Calculations on scandium nitride in #194 (10 GPa) with revPBE yield an average volume per atom of 12.9 Å³/atom. In experiments on ScN (Fm-3m) at ambient pressure, the volume is 11.39 Å³/atom (diffraction).